DFT results

Hf2CAs [No. 194]
functional: rev-vdW-DF2
DOS within ~0.2 eV of EF: 0.525 states/eV per atom

GaCoMn2 [No. 99]
functional: HSE
remark: doubtful: it relaxed to a cell whose proportions differ from the given one's by over 8%
calculated Eg: 0.0 eV
expt.: GaCoMn2 (F-43m): band gap 0 eV (metallic, no gap)

AlV2C MAX phase, under uniaxial strain of +4.5% in the [1-100] direction
functional: optB88-vdW
calculated Eg: 0.0 eV
expt.: unstrained AlV2C (MAX phase, P63/mmc): band gap 0 eV (a metal, no gap)

Hf3Se4Te2 [No. 12]
functional: r2SCAN+D3(BJ)
remark: without LO-TO splitting
maximum zone-center phonon frequency (no LO-TO splitting): 212 cm⁻¹

Cu3AsSe4 [I-42m]
functional: PET-OMAD-S (machine-learned potential)
lowest Γ-point phonon frequency excluding acoustic modes (imaginary reported as negative): 57.96 cm⁻¹

ordered PbS0.8Te0.2 [No. 166], (11-20) plane strained biaxially by +1%
functional: HSE
V/N: 28 Å^3/atom

BaRh6Si4 [P-6m2]
functional: r²SCAN
formation enthalpy: -0.8 eV per atom

KAcSe2 [No. 166], (0001) plane strained biaxially by -2%
functional: r2SCAN+D3(BJ)
V/N: 33 Å^3/atom